[DFT-PBE] fluorite-type NiSi₂, point defect Ru_Ni, substitution level 1/8: lattice constant a = 5.469 Å, mean distance from the doped site to its 8 nearest neighbours = 2.403 Å, change in volume per atom = 1.398 %
[DFT-PBE] CoNi2Si6 [Immm], Ge substituting for Si (next to 2 Co and 2 Ni), 8.33% Ge: lattice constant a = 3.837 Å, lattice constant b = 5.419 Å, lattice constant c = 11.52 Å, mean distance from the doped site to its 4 nearest neighbours = 2.388 Å, change in volume per atom = 1.709 %
[DFT-PBEsol] CFe₃ [Pnma, no. 62], point defect Co_Fe (13-fold site), substitution level 1/24: lattice constant a = 4.931 Å, lattice constant b = 6.680 Å, lattice constant c = 4.373 Å, mean distance from the doped site to its 2 nearest neighbours = 1.946 Å, change in volume per atom = 0.041 %
[DFT-PBE] Cd₃HgSe₈Zn₄ [R3m, no. 160]: lattice constant a = 8.424 Å, lattice constant c = 20.82 Å
[DFT-PBEsol] NbPt₂Si₃ [Pmc2₁, no. 26], point defect As_Si (next to 1 Nb, 5 Pt and 2 Si), substitution level 1/12: lattice constant a = 3.580 Å, lattice constant b = 9.268 Å, lattice constant c = 5.497 Å, mean distance from the doped site to its 8 nearest neighbours = 2.658 Å, change in volume per atom = 0.781 %
[DFT (r2SCAN)] alpha-Bi₂Pd, point defect Sn_Bi (3-fold site), x_Sn = 4.17%: lattice constant a = 12.82 Å, lattice constant b = 4.302 Å, lattice constant c = 5.708 Å, mean distance from the doped site to its 3 nearest neighbours = 2.813 Å, change in volume per atom = -0.607 %
[rev-vdW-DF2] BiSb₃Sn₂Te₈ [Pm, no. 6]: lattice constant a = 7.600 Å, lattice constant b = 4.387 Å, lattice constant c = 14.11 Å, density = 6.576 g/cm³, mean distance to the nearest neighbour = 3.079 Å, β of the conventional cell = 100.3 °
[PBE+D3(BJ)] ε-InSe: lattice constant a = 4.035 Å, lattice constant c = 16.61 Å; vs experiment: a = 4.005, c = 16.64 Å (X-ray diffraction)
[DFT-PBEsol] SiC [I-4m2], B substituting for C, under +1% of biaxial strain in the (001) plane, 1 in 27: lattice constant a = 3.113 Å, lattice constant c = 4.344 Å, mean distance from the doped site to its 4 nearest neighbours = 1.943 Å, change in volume per atom = 0.377 %
[DFT-PBE] CdN₂Si [R3m, no. 160], point defect Ag_Cd, substitution level 1/7: lattice constant a = 3.129 Å, lattice constant c = 17.51 Å, mean distance from the doped site to its 4 nearest neighbours = 2.235 Å, change in volume per atom = -1.432 %
[DFT-PBE] Ti, (11-20) film, approximately 9 Å thick: lattice constant a = 4.643 Å, lattice constant b = 5.080 Å, mean distance to the nearest neighbour = 2.761 Å, height between the outermost atoms = 7.114 Å
[DFT-PBEsol] O₈Ti₃Zr [C222, no. 21]: lattice constant a = 5.404 Å, lattice constant b = 9.880 Å, lattice constant c = 5.413 Å
[DFT-PBE] Pt2Ge [P31m], Ga substituting for Ge (site 2 of 2), 1 in 9: lattice constant a = 6.803 Å, lattice constant c = 3.558 Å, mean distance from the doped site to its 9 nearest neighbours = 2.614 Å, change in volume per atom = -0.050 %
[DFT-PBEsol] Zr3CN2 [P-3m1], Sn substituting for Zr (next to 3 C and 3 N), 1 in 12: lattice constant a = 3.254 Å, lattice constant c = 8.004 Å, mean distance from the doped site to its 6 nearest neighbours = 2.344 Å, change in volume per atom = 0.732 %
[DFT-PBE] Ga3Al2P2As3 [Imm2]: lattice constant a = 3.994 Å, lattice constant b = 19.95 Å, lattice constant c = 5.642 Å, density = 4.061 g/cm³, mean distance to the nearest neighbour = 2.416 Å, shortest distance between two atoms = 2.384 Å
[PBE+D3(BJ)] TiSnF8 [Cmmm]: lattice constant a = 5.691 Å, lattice constant b = 8.124 Å, lattice constant c = 5.705 Å, density = 4.012 g/cm³, mean distance to the nearest neighbour = 1.892 Å, mean spacing of the layers = 4.062 Å
[PBE+D3(BJ)] Mo₄S₅Se₃ [Pm, no. 6], point defect Cl_S (site 5 of 5), x_Cl = 20%: lattice constant a = 5.516 Å, lattice constant b = 3.193 Å, lattice constant c = 12.47 Å, mean distance from the doped site to its 3 nearest neighbours = 2.528 Å, change in volume per atom = 0.687 %
[DFT-PBEsol] hexagonal close-packed Ru: lattice constant a = 2.692 Å, lattice constant c = 4.245 Å, density = 12.60 g/cm³, mean distance to the nearest neighbour = 2.631 Å, shortest distance between two atoms = 2.631 Å; vs experiment: a = 2.706 Å (close-packed hexagonal, 298 K), density 12.3 g/cm³ (hcp, 293 K)
[DFT-PBEsol] O₆Pb₂TiZr [Pmm2, no. 25], point defect Cl_O (next to 2 Ti), substitution level 1/24: lattice constant a = 4.154 Å, lattice constant b = 7.994 Å, lattice constant c = 4.203 Å, mean distance from the doped site to its 2 nearest neighbours = 2.464 Å, change in volume per atom = 2.714 %
[DFT-PBE] CaF₂Na₂O [P4/mmm, no. 123]: lattice constant a = 4.715 Å, lattice constant c = 4.606 Å
[DFT (r2SCAN)] Cu₂Li₂SeTe [P4mm, no. 99]: lattice constant a = 4.025 Å, lattice constant c = 6.478 Å
[DFT (r2SCAN)] BrIn [Cmcm, no. 63]: lattice constant a = 4.578 Å, lattice constant b = 12.42 Å, lattice constant c = 4.576 Å, density = 4.969 g/cm³, mean distance to the nearest neighbour = 2.986 Å, mean distance from Br to its 5 nearest neighbours = 3.225 Å; vs experiment: a = 4.46, b = 12.39, c = 4.73 Å (diffraction, on the paper's own axes), density 4.96 g/cm³ (orthorhombic)
[DFT-PBEsol] SnSi6C7 [R3m]: lattice constant a = 3.149 Å, lattice constant c = 54.29 Å
[DFT-PBEsol] GaLi₂PTe [P4/mmm, no. 123]: lattice constant a = 3.569 Å, lattice constant c = 7.692 Å